Calculated properties

Q: What does r²SCAN give for Sc2HfVO (space group P4/mmm) (remark: not the ground state)?
A: The density of states within about 0.2 eV of the Fermi level is 0.748 states/eV per atom, the spin polarisation near the Fermi level is -4.63 % and the largest spin moment on one atom is 2.272 μB.

Q: What does optPBE-vdW give for LaPd2 (space group Fd-3m) (remark: without LO-TO splitting)?
A: The top optical phonon is 219 cm-1.

Q: What does r²SCAN+D3(BJ) give for Si3GeS4Se4 (space group Imm2)?
A: The density is 3.317 g/cm³, the mean distance to the nearest neighbour is 2.192 Å, the lattice constant a is 7.065 Å, the lattice constant b is 8.476 Å, the lattice constant c is 10.05 Å and the mean distance from Si to its 4 nearest neighbours is 2.212 Å.

Task: estimate the GW (G₀W₀@PBE) result for SrAg2PbCl6 (space group R-3).
Answer: computed smallest direct gap 5.040 eV

Task: estimate the GGA-PBEsol result for RbLiTe (space group P4/nmm).
Answer: computed band gap 2.29 eV

Q: What does GGA-PBEsol give for InGa2Sb3 (space group I-4m2)?
A: The lowest optical phonon at the zone centre (negative if imaginary) is 41.45 cm⁻¹, the mean lattice thermal conductivity at 300 K is 11.76 W/(m K), the lattice thermal conductivity across the c axis at 300 K is 12.74 W/(m K) and the mean lattice thermal conductivity at 300 K with a single isotope of each element is 11.88 W/(m K).

Task: estimate the vdW-DF-cx result for W2C3 (space group P63/mmc) (on the lattice of W2N3).
Answer: density of states within about 0.2 eV of the Fermi level 0.173 states/eV per atom

Q: What does GGA-PBEsol give for Ca3Ag2Ga (space group P4/mmm)?
A: The energy of formation is -0.35 eV/atom.

Task: estimate the optB88-vdW result for MgCu2SiTe4 (space group I-42m) (remark: without LO-TO splitting).
Answer: top optical phonon 340 cm-1

Task: estimate the SevenNet-l3i5 (machine-learned potential) result for SbPO4 (space group Cmcm) (remark: without LO-TO splitting).
Answer: top optical phonon 980 cm-1
In the lab, SbPO4 (monoclinic layered, P21/m) shows a highest zone-centre phonon of 1053 cm⁻¹ (powder, 300 K, Raman scattering).

Q: What does rVV10 give for Sr2AgP (space group R-3m)?
A: The mean electron mass is 0.24 m_e.

Task: estimate the HSE result for ordered Ba0.25Ca0.75Se (space group P4/mmm).
Answer: computed smallest direct gap 2.878 eV

Task: estimate the HSE result for alpha-GeTe (under uniaxial strain of +1% in the [1-100] direction).
Answer: mean transverse strain -0.315 %

Task: estimate the r²SCAN result for Ni2AuAg (space group Fm-3m) (at the lattice parameters of Ni2AuSn).
Answer: lowest optical phonon at the zone centre (negative if imaginary) 119.3 cm⁻¹

Q: What does DFT-LDA give for AuPd (space group P3m1)?
A: The volume is 15.5 Å³/atom.

Q: What does GGA-PBEsol give for TaZrCGe (space group P-6m2)?
A: The phonon-limited resistivity at 300 K is 41.2 μΩ cm.